First-principles data

| Crystal | Symmetry | Case | observed | Functional | Volume [Å³/atom] |
|---|---|---|---|---|---|
| zinc-blende GaSb | F-43m | - | - | MS-PBEl | 29 |
| LiAgGa2S4 | I-42m | - | - | r²SCAN | 21 |
| wurtzite BeS | - | +2% biaxial strain in the (0001) plane | - | AM05 | 15 |
| BaAuP | I41md | - | - | r²SCAN | 26 |
| half-Heusler LiInGe | F-43m | - | - | optB88-vdW | 22 |
| wurtzite ZnS | - | - | volume 19.81 Å³/atom (diffraction) | GGA-PBEsol | 19 |
| Cs2AgAuTe2 | P-6m2 | - | - | LDA | 34 |
| WNbAl10 | P312 | - | - | PET-OMat-S (machine-learned potential) | 16 |
| InGeSb | R-3m | - | - | SG4 | 30 |
| BaMgSi3 | I-4m2 | - | - | HISS | 22 |
| Cd2Zn2S3Se | Cmm2 | +3.6% uniaxial strain along [010] | - | MACE-MPA-0 (machine-learned potential) | 24 |
| Na2LaInTe4 | P2/m | - | - | GGA-PBEsol | 32 |
| MoAlB4 | P6/mmm | -0.8% uniaxial strain along [1-100] | - | GGA-PBEsol | 8 |
| Mg2GeSiP4 | I-4 | - | - | GGA-PBEsol | 21 |
| YHfAu2Ge2 | P-3m1 | - | - | AM05 | 19 |
| Nb4ZnSiC2 | P-6m2 | - | - | SevenNet-0 (machine-learned potential) | 15 |
| MnRuP4 | P2/m | - | - | HSE06 | 14 |
| AgCuAl2S2Te2 | C2 | - | - | r²SCAN | 24 |
| CaIr2B2 | Fddd | - | volume 14.59 Å³/atom (diffraction) | MACE-MPA-0 (machine-learned potential) | 15 |
| Cr2Sn | I4/mmm | - | - | r²SCAN | 14 |
| YNiAl2 | Cmcm | - | - | HSE06 | 18 |
| KSrBi | P4/nmm | - | - | GGA-PBEsol | 45 |
| CSi11 | Pmm2 | - | - | GGA-PBEsol | 18 |
| MnCo2Sn | Fm-3m | +3% uniaxial strain along [110] | unstrained MnCo2Sn (Fm-3m): volume 13.57 Å³/atom (diffraction) | r2SCAN+rVV10 | 13 |